Crystal; Symmetry; Case; Theory; Remark; Volume [Å³ per atom]; measured
RbKCdO2; #107; +1.5% biaxial strain in the (001) plane; mBEEF; -; 24.5; -
VCo2Pb; Fm-3m; -; PET-OMat-S (machine-learned potential); -; 14.4; -
Zr8Rh2FeNi; #90; -1.5% biaxial strain in the (001) plane; DFT (PBEsol); -; 18.3; -
2H-AgAlO2; -; -; WC; -; 11.1; volume 11.09 Å³/atom (diffraction)
Ag2UO4; #65; -; MACE-MPA-0 (machine-learned potential); -; 17.6; -
MgBi2O4; C2/m; at 3 GPa; SevenNet-l3i5 (machine-learned potential); -; 13.9; -
PdGa4; #68; -; r2SCAN meta-GGA; doubtful; 18.0; -
NiGe; #139; -; DFT-LDA; -; 13.2; NiGe (Pnma): volume 13.40 Å³/atom (diffraction)
ScCoBC; #6; Pm order with 33% unlike pairs; r2SCAN meta-GGA; -; 11.0; -
LiAlHf2O6; Pmm2; -; DFT (PBEsol); -; 12.5; -
Se; R-3m; at 8 GPa; DFT-LDA; -; 19.3; Se (P21/c) at ambient pressure: volume 30.13 Å³/atom (diffraction)
BaSr2MgP2O; #107; -; HSE06 hybrid DFT; -; 25.5; -
NiPtAu2Ag4; #6; -1.5% biaxial strain in the (001) plane; DFT (PBEsol); -; 15.4; -
ScPt2Ge; #63; -; HSE06 hybrid DFT; -; 16.5; -
B19 VPt; -; +2.4% uniaxial strain along [100]; r2SCAN meta-GGA; -; 14.2; unstrained VPt (P4/mmm): volume 14.08 Å³/atom (diffraction)
C15 LaOs2; -; -; DFT-LDA; -; 18.4; volume 19.29 Å³/atom (diffraction)
Cd4Cu2S5O; #12; at 7.5 GPa; MACE-MPA-0 (machine-learned potential); -; 16.9; -
ordered Sr0.5Ca0.5N2; #5; -; vdW-DF3-opt1; -; 13.7; -
Sr3Ge2O7; #139; -; rigid-ion Morse (force field); -; 12.4; -
C8H6N2O2S4; P-1; at 0.5 GPa; SevenNet-l3i5+D3(BJ) (machine-learned potential); -; 11.9; C8H6N2O2S4 (P-1) at ambient pressure: volume 12.81 Å³/atom (298 K, diffraction)
MgZr2Pt9; #123; -; r2SCAN meta-GGA; -; 15.9; -
V3B2; #127; -0.8% biaxial strain in the (001) plane; vdW-DF3-opt2; -; 9.6; unstrained V3B2 (P4/mbm): volume 10.02 Å³/atom (diffraction)
Ti2WAl2; #12; at 10 GPa; r2SCAN meta-GGA; -; 15.0; -
In4AlP4As; #160; -; SG4; -; 24.7; -